Simulation summary

Calculations on Ni₄YP₂ (space group P4₂/mnm) with DFT (r2SCAN) yield a magnetic moment of 0.00 μB/atom.
Calculations on PtCaAs (space group P6̄m2) with DFT (r2SCAN) yield a formation enthalpy of -1.14 eV/atom.
With DFT (r2SCAN), we obtain for TiLu₂O₅ (space group P1̄) an atomic volume of 12.4 Å³ per atom.
With r2SCAN+rVV10, we obtain for CsSrI3 (space group R-3c) a formation enthalpy of -1.88 eV/atom.
Calculations on bismuth tellurium bromide (space group Pnma) with r2SCAN+rVV10 yield a static dielectric constant of 35.0.
Calculations on mercury diiodide (space group I4̄2d) with DD-RSH-CAM with spin-orbit coupling yield a calculated E_gap of 2.72 eV. Measurements on HgI2 (α, tetragonal) find a band gap of 2.13 eV (direct).
Calculations on Zn₂Pd₅Pr(100) surface (space group I4/mmm) with DFT (PBEsol) yield a vacuum work function of 4.08 eV.
Calculations on Al₄Si₉P₃ (space group P4̄m2) with PBEsol, quasi-harmonic to first order yield an average linear thermal expansion coefficient at room temperature (PBEsol) of 2.2 ppm/K, a PBEsol mean coefficient of linear thermal expansion (CLTE) between 300 and 1000 K of 3.2 ppm/K, a PBEsol Grüneisen parameter γ at room temperature of 0.33 and a thermal pressure coefficient αK_T at room temperature (PBEsol) of 0.55 MPa/K.
Calculations on In₂Sr₃P₄ (space group Pnnm) with DFT (r2SCAN) yield an ε_inf of 8.41, a min. optical phonon freq. (Γ point) of 41 cm-1, a maximum zone-center phonon frequency with LO-TO splitting of 327 cm-1 and an average frequency ω_avg of the polar lattice vibrations of 138 cm-1.
Calculations on β-GaO(OH) (space group Pmn21) with hybrid DFT (HSE06) yield a calculated E_gap of 5.30 eV. Experiment gives GaO(OH) (Pnma) a band gap of 4.9 eV (nanostructure, UV-vis absorption).
Calculations on PbAg₂Br₄ (space group Cmmm) with DFT (r2SCAN) (remark: without LO-TO splitting) yield a highest optical phonon frequency at Γ of 132 cm-1.
With DFT (PBEsol), we obtain for Co₄Ca₃Si₄ (space group I4̄3m) an intrinsic resistivity at 300 K of 71.3 micro-ohm cm.
With r2SCAN+D4, we obtain for HgLuSeBr (space group Cmcm) (remark: or more) a maximum eigenvalue of the hole effective-mass tensor of 50 m0.
With r2SCAN+rVV10, we obtain for Rh₂La₂I (space group P6₃/mmc) a mass per unit volume of 7.22 g cm⁻³, a ΔE vs. competing phases of 27 meV per atom, a cohesive energy of 5.33 eV/atom and a density of states at the Fermi level of 0.64 per eV per atom.
With hybrid DFT (HSE06), we obtain for CaLi₂TeI₂ (space group R3m) a calculated E_gap of 3.64 eV.
With DFT (r2SCAN), we obtain for Al₃IrSr (space group I4mm) a mass per unit volume of 5.81 g cm⁻³, a cohesive energy of 4.49 eV/atom and a density of states at the Fermi level of 0.541 per eV per atom.